DFT results

Calculations on Fe5CoPtNi (space group P4/mmm) with GGA-PBEsol yield a cell parameter a of 3.596 Å, a lattice parameter c of 7.246 Å, a D_calc of 10.49 g/cm³, an average distance from each atom to its closest neighbor of 2.486 Å, a shortest Pt–neighbor distance in the first coordination shell of 2.542 Å and a distance from Pt to its farthest first-shell neighbor of 2.640 Å.
With GGA-PBE, we obtain for PtAuSn8 (space group C222) a cell parameter a of 6.638 Å, a lattice parameter b of 11.76 Å, a lattice parameter c of 6.565 Å, a D_calc of 8.693 g/cm³, an average distance from each atom to its closest neighbor of 2.843 Å and a shortest Au–neighbor distance in the first coordination shell of 2.917 Å.
With PBE+D3(BJ), we obtain for NbS2 (space group P6_3/mmc) a cell parameter a of 3.304 Å, a lattice parameter c of 11.52 Å, a D_calc of 4.787 g/cm³ and an average distance from each atom to its closest neighbor of 2.466 Å. When it is measured, a = 3.31 Å (2H) and the density is 4.41 g/cm³ (hexagonal).
Calculations on Ba2BiTaO6 (space group R-3) ((0001)-plane biaxial strain: +1%) with GGA-PBEsol yield a cell parameter a of 6.149 Å, a lattice parameter c of 14.51 Å, a D_calc of 7.976 g/cm³, an average distance from each atom to its closest neighbor of 2.183 Å, a shortest Ba–neighbor distance in the first coordination shell of 2.736 Å and a distance from Ba to its farthest first-shell neighbor of 3.099 Å.
Calculations on In4Ga4SSe7 (space group Pm) with r²SCAN+D3(BJ) yield a cell parameter a of 6.676 Å, a lattice parameter b of 3.859 Å, a lattice parameter c of 16.52 Å, a D_calc of 5.162 g/cm³, an average distance from each atom to its closest neighbor of 2.531 Å and an angle between the a and c axes of the conventional cell of 90.03 °.
With rev-vdW-DF2, we obtain for MoSeTe (space group Pm) a cell parameter a of 5.910 Å, a lattice parameter b of 3.417 Å, a lattice parameter c of 13.67 Å, a D_calc of 7.279 g/cm³, an average distance from each atom to its closest neighbor of 2.605 Å and an angle between the a and c axes of the conventional cell of 90.00 °.
With rev-vdW-DF2, we obtain for C (space group Fmmm) a cell parameter a of 2.467 Å, a lattice parameter b of 4.269 Å, a lattice parameter c of 6.674 Å, a D_calc of 2.270 g/cm³, an average distance from each atom to its closest neighbor of 1.423 Å and a shortest C–neighbor distance in the first coordination shell of 1.423 Å. When it is measured, a = 2.456, b = 4.254, c = 6.696 Å (diffraction, on the paper's own axes). When C (hexagonal, P63/mmc) is measured, the density is 2.27 g/cm³ (293 K).
Calculations on ZrTiSi2 (space group Pmn2_1) ((001)-plane biaxial strain: -0.5%) with GGA-PBE yield a cell parameter a of 3.708 Å, a lattice parameter b of 6.739 Å, a lattice parameter c of 5.197 Å, a D_calc of 4.994 g/cm³, an average distance from each atom to its closest neighbor of 2.539 Å and a shortest Si–neighbor distance in the first coordination shell of 2.435 Å.
With GGA-PBEsol, we obtain for R8 Ge a cell parameter a of 9.862 Å, a lattice parameter c of 5.864 Å, a D_calc of 5.861 g/cm³ and an average distance from each atom to its closest neighbor of 2.484 Å. In the lab, Ge (diamond cubic, Fd-3m) shows a density of 5.35 g/cm³ (given as specific gravity).
Calculations on ZnSnO3 (space group P2/c) (-2% biaxial strain in the (001) plane) with GGA-PBE yield a cell parameter a of 7.814 Å, a lattice parameter b of 5.192 Å, a lattice parameter c of 5.616 Å, a D_calc of 6.767 g/cm³, an average distance from each atom to its closest neighbor of 2.020 Å and a shortest Zn–neighbor distance in the first coordination shell of 1.999 Å.
Calculations on BAlSb2 (space group P-4m2) with GGA-PBE yield a cell parameter a of 4.030 Å, a lattice parameter c of 5.926 Å, a D_calc of 4.853 g/cm³, an average distance from each atom to its closest neighbor of 2.443 Å, a shortest B–neighbor distance in the first coordination shell of 2.380 Å and a distance from B to its farthest first-shell neighbor of 2.380 Å.
With GGA-PBEsol, we obtain for hexagonal NiS ((0001)-plane biaxial strain: -1.2%) a cell parameter a of 3.365 Å, a lattice parameter c of 5.138 Å, a D_calc of 5.983 g/cm³, an average distance from each atom to its closest neighbor of 2.329 Å, a shortest Ni–neighbor distance in the first coordination shell of 2.329 Å and a distance from Ni to its farthest first-shell neighbor of 2.569 Å. In experiments on unstrained NiS (NiAs type, P63/mmc), the density is 5.5 g/cm³. In experiments on unstrained NiS (β, hexagonal, P63/mmc), a = 9.62 Å.
With GGA-PBEsol, we obtain for PdCo (space group R-3m) ((0001)-plane biaxial strain: -2.25%) (remark: not the ground state) a cell parameter a of 2.585 Å, a lattice parameter c of 12.84 Å, a D_calc of 11.08 g/cm³, an average distance from each atom to its closest neighbor of 2.585 Å, a shortest Co–neighbor distance in the first coordination shell of 2.585 Å and a distance from Co to its farthest first-shell neighbor of 2.609 Å.
With GGA-PBE, we obtain for LuMnNi4In2 (space group R-3m) (+0.8% biaxial strain in the (0001) plane) a cell parameter a of 4.437 Å, a lattice parameter c of 21.71 Å, a D_calc of 9.345 g/cm³, an average distance from each atom to its closest neighbor of 2.601 Å, a shortest Ni–neighbor distance in the first coordination shell of 2.536 Å and a distance from Ni to its farthest first-shell neighbor of 3.082 Å.
Calculations on BaEu2WO6 (space group R-3) with PBE+U yield a cell parameter a of 6.273 Å and a lattice parameter c of 14.61 Å.
With GGA-PBEsol, we obtain for Pd4GeSi (space group C2/m) ((001)-plane biaxial strain: -2.4%) a cell parameter a of 7.025 Å, a lattice parameter b of 3.842 Å, a lattice parameter c of 7.329 Å, a D_calc of 9.489 g/cm³, an average distance from each atom to its closest neighbor of 2.434 Å and a shortest Pd–neighbor distance in the first coordination shell of 2.415 Å.
Calculations on PdAuSn8 (space group C222) with LDA yield a cell parameter a of 6.404 Å, a lattice parameter b of 11.44 Å, a lattice parameter c of 6.439 Å, a D_calc of 8.822 g/cm³, an average distance from each atom to its closest neighbor of 2.773 Å and a shortest Pd–neighbor distance in the first coordination shell of 2.763 Å.
Calculations on BaPbHf2O6 (space group P4/mmm) ((110)-plane biaxial strain: +2.25%) with GGA-PBEsol yield a cell parameter a of 4.146 Å, a lattice parameter c of 8.444 Å, a D_calc of 9.130 g/cm³, an average distance from each atom to its closest neighbor of 2.241 Å, a shortest Pb–neighbor distance in the first coordination shell of 2.875 Å and a distance from Pb to its farthest first-shell neighbor of 2.987 Å.
With GGA-PBEsol, we obtain for MnFe2Pt4Ni5 (space group Pmmm) (-2% [100] uniaxial strain) a cell parameter a of 3.567 Å, a lattice parameter b of 3.732 Å, a lattice parameter c of 11.15 Å, a D_calc of 13.88 g/cm³, an average distance from each atom to its closest neighbor of 2.536 Å and a shortest Mn–neighbor distance in the first coordination shell of 2.567 Å.
Calculations on In3Ga2AlN6 (space group Cm) with GGA-PBE yield a cell parameter a of 12.44 Å, a lattice parameter b of 3.370 Å, a lattice parameter c of 8.080 Å, a D_calc of 6.041 g/cm³, an average distance from each atom to its closest neighbor of 2.016 Å and an angle between the a and c axes of the conventional cell of 105.0 °.
With r²SCAN+D3(BJ), we obtain for MgSn5O6 (space group Cm) (at 9 gigapascals) a cell parameter a of 9.977 Å, a lattice parameter b of 5.236 Å, a lattice parameter c of 6.775 Å, a D_calc of 6.769 g/cm³, an average distance from each atom to its closest neighbor of 2.080 Å and a shortest O–neighbor distance in the first coordination shell of 1.974 Å.
Calculations on GeSi2 (space group P3m1) ((11-20)-plane biaxial strain: -0.8%) with GGA-PBEsol yield a cell parameter a of 3.874 Å, a lattice parameter c of 9.450 Å, a D_calc of 3.463 g/cm³, an average distance from each atom to its closest neighbor of 2.359 Å, a shortest Si–neighbor distance in the first coordination shell of 2.336 Å and a distance from Si to its farthest first-shell neighbor of 2.389 Å.
With GGA-PBEsol, we obtain for Li4HgGeO4 (space group C2/m) (at 6 gigapascals) a cell parameter a of 12.52 Å, a lattice parameter b of 2.854 Å, a lattice parameter c of 5.709 Å, a D_calc of 6.103 g/cm³, an average distance from each atom to its closest neighbor of 1.899 Å and a shortest Hg–neighbor distance in the first coordination shell of 1.993 Å.
With PBE+D3(BJ), we obtain for CuSiO3 (space group Pmn21) (at 2 GPa) a cell parameter a of 2.840 Å, a lattice parameter b of 4.271 Å, a lattice parameter c of 9.517 Å, a D_calc of 4.016 g/cm³, an average distance from each atom to its closest neighbor of 1.663 Å and a shortest Cu–neighbor distance in the first coordination shell of 1.801 Å.